Computed values

| Compound | Symmetry | System | Method | Remark | Result | lab value |
|---|---|---|---|---|---|---|
| Ba₂CuO₃ | C2/m | - | DFT-PBEsol | doubtful: it relaxed to a cell whose proportions differ from the given one's by over 8% | electronic DOS in a window of about ±0.4 eV centered on the Fermi energy 0.135 states/eV per atom | - |
| BaCuGa2 | Cmcm | - | DFT-r2SCAN | - | formation energy -0.4 eV per atom | - |
| WRh3 | P63/mmc | Ni substituting for W, 1 in 6 | DFT-PBEsol | - | electronic DOS in a window of about ±0.4 eV centered on the Fermi energy 0.908 states/eV per atom; spin polarization near EF -2.33 %; total spin magnetic moment of the cell 0.880 Bohr magnetons; largest local magnetic moment (spin contribution) 0.426 Bohr magnetons | - |
| Ti2Ni2Ag | P4/mbm | Ta substituting for Ti, 1 in 12 | DFT-r2SCAN | - | ΔE_sub 0.6 eV | - |
| NaSr3TaO6 | R-3c | neutral Ta-on-Na antisite, 44-atom cell, from the pure elements | DFT-HSE06 | doubtful: it includes the strain energy of another functional's geometry | E_f 3.6 eV | - |
| (100)-oriented La₃Cu₂Zn₇ surface | C2/m | 4.4 Å film | DFT-r2SCAN | - | average nearest-neighbour interatomic distance 2.638 angstrom; vertical distance between the film's topmost and bottommost nuclei 3.119 angstrom; minimum atomic pair distance r_min 2.453 angstrom | - |
| ZrW₄O₁₂ | I4/mmm | Ta-for-W substitution, 1 in 8 | DFT-r2SCAN | - | electronic DOS in a window of about ±0.4 eV centered on the Fermi energy 0.255 states/eV per atom | - |
| Rh2Pt | Pnma | neutral Rh-on-Pt antisite, 24-atom cell | DFT-HSE06 | - | electronic DOS in a window of about ±0.4 eV centered on the Fermi energy 1.087 states/eV per atom | - |
| Nb₂Cr₃Si | P6₃/mmc | neutral missing Nb atom, 36-atom cell | DFT-HSE06 | - | electronic DOS in a window of about ±0.4 eV centered on the Fermi energy 0.458 states/eV per atom | - |
| Hf₅Cu₃ | P4/mmm | neutral Hf-on-Cu antisite defect (13-fold site), 32-atom cell, Hf-rich | r²SCAN+SOC | doubtful: it includes the strain energy of another functional's geometry | E_f 1.3 eV | - |
| Nb₄InGaB₂ | P6̄m2 | Pb-for-In substitution, 1 in 4 | WC | doubtful: it includes the strain energy of another functional's geometry | ΔE_sub 0.2 eV | - |
| merenskyite (PdTe₂) | - | Br-for-Te substitution, 1 in 18 | DFT-PBEsol | - | electronic DOS in a window of about ±0.4 eV centered on the Fermi energy 0.462 states/eV per atom | - |
| NbMo₃C₂N₂ | P6̄m2 | neutral C-on-N antisite defect, 32-atom cell, from the pure elements | r²SCAN+D3(BJ)-ATM | - | E_f 1.6 eV | - |
| tetragonal SiS₂ | I4̄2d | - | DFT-r2SCAN | - | a-axis lattice constant 5.554 angstrom; cell parameter along the c axis 8.695 angstrom | a = 5.42, c = 8.718 Å (diffraction) |
| Ti₂MnIr₂NiAl₂ | P4̄m2 | neutral Mn-on-Ir antisite defect (site 2 of 2), 32-atom cell, from the pure elements | DFT (LDA) | doubtful: it includes the strain energy of another functional's geometry | E_f 1.9 eV | - |
| OsCl₄ | Cmmm | neutral missing Cl atom (1-fold site), 30-atom cell, Os-rich | PET-OMat-S+D3(BJ) (machine-learned potential) | - | E_f 1.3 eV | - |
| (010)-oriented CdZnSSe surface | Pm | 14.1 Å film | DFT-PBEsol | - | ionization potential (IP) 5.7 eV | - |
| Rb₄ZnCdPbSn | Cm | - | DFT-PBEsol | doubtful: the gap is so narrow that the bands may be inverted | electron effective mass m* 0.35 m_e | - |
| RbK₂Mn₂F₇ | I4/mmm | Fe-for-Mn substitution, 1 in 4 | DFT-HSE06 | not the ground state | calculated maximum bandgap in the neighbourhood of the Fermi energy 3.506 eV; calculated HOMO-LUMO energy gap ΔEHL 3.506 eV; total spin magnetic moment of the cell 19 Bohr magnetons; largest local magnetic moment (spin contribution) 4.440 Bohr magnetons | - |
| (112̄0)-oriented RbNdO₂ surface | R3̄m | 3.6 Å film | DFT-PBEsol | - | CBM depth below vacuum 1.6 eV | - |
| Cr₄InAlC₂ | P6̄m2 | neutral Cr-on-In antisite defect, 32-atom cell, from the pure elements | DFT-PBEsol | doubtful | E_f 0.2 eV | - |
| (010)-oriented InSbTe₄ surface | C2/m | 4.3 Å film | mBEEF | - | CBM depth below vacuum 4.2 eV | - |
| PdNb2S6 | C2/m | Ti substituting for Nb, 1 in 6 | DFT-r2SCAN | doubtful: it includes the strain energy of another functional's geometry | ΔE_sub -0.1 eV | - |
| (001)-oriented Ba₂CuO₄ surface | I4/mmm | 12.8 Å film | rev-vdW-DF2 | doubtful: it includes the strain energy of another functional's geometry | surface energy per unit area 0.5 J/m2 | - |